DFT results

formula & symmetry & method & volume [Å³ per atom] & experiment \\
\hline
B2O3 & P1, #1 & r2SCAN0 & 7.2 & B2O3 (P3121): volume = 9.05 Å³/atom (diffraction) \\
KGaB2O5 & C2, #5 & HSE06 & 14.4 & - \\
InAsF6 & R-3m, #166 & r2SCAN+U & 15.5 & - \\
CsLiF2 & Cmcm & r²SCAN & 17.4 & CsLiF2 (C2/c): volume = 17.88 Å³/atom (diffraction) \\